Computed values

At the DFT-r2SCAN level, TlAgZn2As2Se4S2 (I222) shows a compression modulus of 33 GPa. According to r2SCAN+rVV10, a (113̄)-oriented surface of GePb₂SnTe₄ (Cm) has a surface energy per unit area of 0.35 J m⁻². According to DFT-r2SCAN, BiLaTe₃Y₃ (Pm3̄m) has a cell volume per atom of 31.2 Å³/atom. According to DFT-r2SCAN, AlO(OH) (Cmc21) has a crystallographic density Dx of 3.11 g/cm^3, a decomposition energy (negative if stable) of 6 meV/atom and a cohesive energy (E_coh) of 5.39 eV per atom. Experimentally, AlO(OH) (phase not stated) has a density of 3.01 g/cm³. At the DFT-r2SCAN level, Ba₃Bi₂In₂KO₁₂ (R3̄m) shows a cell volume per atom of 15.1 Å³/atom. At the derived from displacements and Berry phases for the dielectric response (r2SCAN+U) level, Gd₂CuO₄ (gadolinium cuprate) (I4/mmm) shows an average frequency of the IR-active modes of 178 cm-1. At the r2SCAN+rVV10 level, AlCd₂KTe₄ (I4̄2m) shows a total (electronic + ionic) dielectric constant of 12.6. According to DFT-r2SCAN, a (120)-oriented surface of GeSi₂Sn (Pna2₁) has a valence band maximum below the vacuum level of 4.78 eV. According to Boltzmann equation in PET-MAD, on a structure that the potential relaxed and DFT didn't, CuPd3O4 (Pnnm) (temperature: 300) has a mean phonon thermal conductivity κph at 300 K from the Peierls-Boltzmann equation with a learned interatomic potential of 35.08 W m-1 K-1, a lattice thermal conductivity (LTC) along the highest-LTC direction, MLFF-based BTE, 300 K of 38.34 W m-1 K-1, a min. principal κL (300 K, BTE, MLIP) of 32.52 W m-1 K-1, an anisotropy factor κ_lat(max)/κ_lat(min) at T = 300 K from the BTE with MLIP force constants of 1.18, a mean phonon thermal conductivity κph at 300 K for isotopically pure material (Boltzmann transport, machine-learned force field) of 37.32 W m-1 K-1 and an average phonon broadening relative to mode frequency at 300 K from the BTE with a machine-learning force field of 0.64 %. At the DFT-r2SCAN level, KBa3Mn6Ga2As8 (P-3m1) shows a crystallographic density Dx of 5.12 g/cm^3, a decomposition energy (negative if stable) of 90 meV/atom, a cohesive energy (E_coh) of 3.53 eV per atom and a DOS(EF) of 0.26 per eV per atom. According to a learned potential, quasi-harmonic to first order, on a structure that the potential relaxed and DFT didn't, Y2WN4 (Pnma) has an average linear thermal expansion coefficient at 300 K (machine-learning potential) of 5.3 ×10⁻⁶ K⁻¹, an average linear CTE (300–1000 K, MLIP) of 6.3 ×10⁻⁶ K⁻¹, a Grüneisen γ (300 K, ML potential) of 1.03, a (∂P/∂T)_V at 300 K from a machine-learned interatomic potential of 2.09 MPa/K, a linear thermal expansion coefficient along the a axis at 300 K from a machine-learning potential of 3.8 ×10⁻⁶ K⁻¹ and an αb (300 K, MLIP) of 5.7 ×10⁻⁶ K⁻¹. According to DFT-HSE06, BaCu₂O₄ (Cmmm) has a calculated VBM–CBM gap of 2.73 eV. At the DFT-r2SCAN level, Ir₇Si (P4/mmm) shows a total magnetic moment per atom of 0.00 μB per atom. According to DFT-r2SCAN, Zr5Si4 (P41212) has a cell volume per atom of 18.5 Å³/atom. According to DFT-r2SCAN, Al₂BeN₄Si (I4̄) has a crystallographic density Dx of 3.26 g/cm^3, a decomposition energy (negative if stable) of 39 meV/atom and a cohesive energy (E_coh) of 5.83 eV per atom. At the HSEsol level, Li3Au5S4 (R-3m) shows a formation energy per atom of -0.57 eV per atom. At the r2SCAN+rVV10 level, AlAs₄Ga₇Sb₄ (P4̄2m) shows a formation energy per atom of -0.31 eV per atom. At the DFT-r2SCAN level, CdCu₆Zn₅ (P3̄m1) shows a total magnetic moment per atom of 0.00 μB per atom. According to DFT-HSE06, Ga₂InP₃ (Imm2) has a calculated minimum direct energy gap of 2.17 eV. According to DFT-r2SCAN, a (114)-oriented surface of Ni₉Pt (I4/mmm) has an electron work function of 4.91 eV. According to DFT-r2SCAN, S₈V₄Zn (F4̄3m) has an electron effective mass for density of states calculations of 0.72 mₑ, a hole DOS mass of 12.02 mₑ, a smallest splitting between the lowest and next conduction bands near the conduction band minimum of 0.00 eV, an effective electron mass mn* in the direction of lowest mass of 0.77 mₑ, a largest principal value of the conduction-band effective mass tensor of 0.77 mₑ and a splitting between the spin-up and spin-down conduction band minima of 0.19 eV. According to r2SCAN+rVV10, Bi₂ClO₄Y (P4/mmm) has a crystallographic density Dx of 7.66 g/cm^3, a decomposition energy (negative if stable) of -85 meV/atom and a cohesive energy (E_coh) of 5.07 eV per atom. According to DFT-r2SCAN, Ba₂Cu₂KRb₃ (P3m1) (spin-orbit: if heavy) has a r2SCAN logarithmically averaged phonon energy ħω_log, with the spin-orbit coupling correction if any of 6.4 meV and a twice the first moment of the Eliashberg function α²F(ω) of 14 meV². At the Boltzmann equation in r2SCAN level, CaO₆Pt₃ (Immm) shows a fraction of the phonon thermal conductivity carried by interband tunneling at 300 K (r2SCAN BTE) of 1.14 % and a r2SCAN Boltzmann-equation mean phonon linewidth relative to frequency at 300 K of 0.85 %. At the r2SCAN+rVV10 level, Br₂InK (P2₁/m) shows a calculated minimum direct energy gap of 1.15 eV and a calculated SOC-corrected band gap of 1.16 eV. According to DFT-r2SCAN, Zn(OH)₂·H₂O (P1) has an ε_inf of 2.39, a frequency of the lowest-lying optic mode at the zone centre of 76 cm-1, a wavenumber of the highest vibrational mode at the Brillouin zone center with TO–LO splitting of 3748 cm-1 and an average frequency of the IR-active modes of 209 cm-1. According to r2SCAN+rVV10, Sc₂Te₃Zr (R3̄m) has a crystallographic density Dx of 6.32 g/cm^3, a decomposition energy (negative if stable) of 90 meV/atom, a cohesive energy (E_coh) of 4.82 eV per atom and a DOS(EF) of 0.53 per eV per atom. According to r2SCAN+rVV10, GaSb (gallium antimonide) (Pbcm) has a compression modulus of 41 GPa. In the lab, GaSb (F-43m) shows a bulk modulus of 56 GPa (polycrystal, 298 K). According to fully quasi-harmonic phonons in HSE06 (with r2SCAN's k-mesh correction), 2H-copper(I) aluminate (P6₃/mmc) has a full-QHA orientation-averaged linear expansion coefficient αL at 300 K with the HSE06 hybrid functional of 6.4 ×10⁻⁶ K⁻¹. As measured, CuAlO2 (delafossite, R-3m) has a linear thermal expansion coefficient of 4.1 10⁻⁶/K (along c, 298 to 1273 K). At the strained cells' stresses (r2SCAN+rVV10) level, AlInSb₂ (I4̄2d) (temperature: 300, bands: hse06, carriers: holes, doping: 19) shows a longitudinal elastic constant supplied to AMSET of 88 GPa. At the DFT-r2SCAN level, layered perovskite strontium pyroniobate (Cmc2₁) shows a cell volume per atom of 13.9 Å³/atom. As measured, it has a volume of 13.58 Å³/atom (diffraction). At the rev-vdW-DF2 level, PS₂ (P3̄m1) shows a calculated VBM–CBM gap of 0.00 eV.